[r2SCAN] trigonal NbLiTe2 in P-3m1, #164: maximum atomic magnetic moment μ_max = 1.16 μB, magnetisation μ0M = 0.00 T, Fermi-level spin polarization magnitude = 0.0 %, magnetic energy difference ΔE = E_other − EFM (lowest-energy other order) = -86 meV per magnetic atom
[Boltzmann equation in r²SCAN] trigonal Th5CuPO9 in P-3m1, #164, temperature: 300: r2SCAN BTE lattice thermal conductivity at room temperature, averaged over x, y and z = 7.73 W/(m·K), r2SCAN average phonon linewidth-to-frequency ratio at room temperature = 1.9 %, proportion of κL due to wave-like phonon tunnelling at room temperature (Boltzmann equation, r2SCAN) = 16 %
[r2SCAN] galenobismutite (Bi2PbS4): calculated band gap = 1.26 eV
[r²SCAN+rVV10] cubic GaIn2ScCl6 in Fm-3m, #225: average electron effective mass = 0.69 m0
[r²SCAN+rVV10] trigonal SnTl2Sb2Se6 in P-3, #147: static dielectric constant ε0 = 20.7
[DD-RSH-CAM with spin-orbit coupling] tetragonal BiSrRb in P4/nmm, #129: calculated minimum direct energy gap less the fundamental gap with the dielectric-dependent range-separated hybrid DD-RSH-CAM = 0.00 eV
[PET-OMAD, anharmonic (SCPH), at 300 K (on a structure that the potential relaxed and DFT didn't)] CsK2PO4 in I-42m, temperature: 300: SCPH atomic volume at room temperature using a machine learning interatomic potential = 18.94 Å3/atom
[PET-MAD, harmonic (on a structure that the potential relaxed and DFT didn't)] OsPdAs4 in Fdd2: lowest Γ-point optical phonon frequency from a machine-learned potential (negative if imaginary) = 110 cm-1, ML-potential frequency of the top Gamma-point phonon excluding the LO shift = 316 cm-1, lowest phonon frequency at cell-doubling wavevectors from a machine-learning potential (negative if imaginary) = 69 cm-1, imaginary soft-mode frequency from an ML potential (most negative value, 0 if none) = 0 cm-1, maximum phonon frequency (machine-learning potential) = 316 cm-1, mean phonon frequency ⟨ω⟩ (MLIP) = 187 cm-1
[r²SCAN+rVV10] tetragonal In8Rb in I4/mmm, #139: max. eigenvalue of the ωp tensor = 5.45 eV, plasma frequency anisotropy (ωp,max − ωp,min) = 1.30 eV
[an independent-particle absorption spectrum (r²SCAN, shifted to HSE06's gap)] LiCuIn2O4 in P-3m1: independent-particle electronic dielectric constant = 3.95, independent-particle birefringence Δn in the long-wavelength limit = 0.120, independent-particle refractive index in the long-wavelength limit = 1.99, variation of the optical absorption onset with polarisation = 0.97 eV, calculated optical absorption edge minus bandgap = 2.31 eV
[r²SCAN+rVV10] cubic AlY3Br3 in Pm-3m, #221: volume = 28.0 Å3/atom
[r²SCAN+rVV10] monoclinic Bi3LiS5 in C2/m, #12: frequency of the softest optical mode at the Brillouin-zone center = 19 cm-1, highest phonon frequency at Γ with the non-analytical term correction = 378 cm-1
[HSE06] rhombohedral Re2Cs2S5 in R-3c, #167: calculated band gap = 1.79 eV
[a calculation of effective masses (r²SCAN on HSE06's structure, without spin-orbit coupling)] orthorhombic Ga3SbP2 in Imm2, #44: average hole effective mass = 0.25 m0, DOS effective mass of electrons mde = 1.32 m0, minimum directional electron effective mass = 0.15 m0, m*e along the heaviest axis = 0.40 m0, energy of the next band above the CBM at the same k-point, relative to the CBM = 1.01 eV, hole DOS mass = 0.71 m0
[r2SCAN] HoCu3Cl6 in P31m: volume = 23.8 Å3/atom
[r²SCAN+rVV10] tetragonal Rh2CsSe2 in I4/mmm, #139 (remark: the magnetic order is undecided): net magnetic moment μ = 0.24 Bohr magnetons per atom
[r²SCAN, from the elastic constants] rhombohedral CsInC2O6 in R-3c, #167: polycrystalline longitudinal sound velocity = 4.40 km s⁻¹, S-wave velocity VS of the polycrystalline aggregate = 2.24 km s⁻¹, elastic Debye temperature = 293 K
[a calculation of masses (PBEsol's bands fitted to HSE06's, with spin-orbit coupling)] chalcopyrite ZnSiAs2, carriers: holes: assured hole Fermi surface complexity factor (HSE06) = 0.9, smallest HSE06-calculated vertical energy distance from the hole band to the next band near the VB edge = 0.06 eV
[r²SCAN+rVV10] monoclinic P4O7S in P21/m, #11: calculated Eg (direct) = 4.09 eV
[DD-RSH-CAM with spin-orbit coupling] La4(BH4)2(BO3)3(OH) in C2: calculated band gap = 7.44 eV
[r²SCAN+rVV10] AuTiTe5 in Cmcm: plasma frequency anisotropy ωp,max/ωp,mid = 1.7
[r²SCAN+rVV10] rhombohedral Mg4LiSb3 in R-3m, #166: average electron effective mass = 0.29 m0
[optB86b-vdW] tetragonal Y2BaS2F4 in I4mm, #107: net magnetic moment μ = 0.00 Bohr magnetons per atom
[r²SCAN+D4] GaGe2Te in P-3m1: average electron effective mass = 0.19 m0
[r2SCAN] Mo3Tc in Cmcm: calculated band gap = 0.00 eV [experiment: Mo3Tc (phase not stated): band gap 0 eV (a metal, no gap)]
[HSE06] orthorhombic Ni3K2Te4 in Fmmm, #69: calculated Eg (direct) = 1.27 eV
[HSE06] CsYO2 in P63/mmc: calculated Eg (direct) = 4.50 eV, ρ = 5.74 g/cm³, E_hull (compound itself excluded from the hull) = -25 meV atom⁻¹
[r2SCAN] Sr2MgWO6 in I4/m: calculated band gap = 3.45 eV [experiment: band gap 3.6 eV (powder, diffuse reflectance)]
[r2SCAN] LaAgO2 in P21/c: ρ = 6.74 g/cm³, E_hull (compound itself excluded from the hull) = 38 meV atom⁻¹, atomisation energy per atom = 5.47 eV atom⁻¹
[r²SCAN+rVV10] defect chalcopyrite Al2HgS4: static dielectric constant ε0 = 9.7
[r2SCAN] monoclinic Nb4AgLaO12 in Pm, #6: volume = 13.6 Å3/atom
[r²SCAN, from the Fermi surface] tetragonal TaHfTe in P4/nmm, #129: mean plasma energy ħω_p = 3.04 eV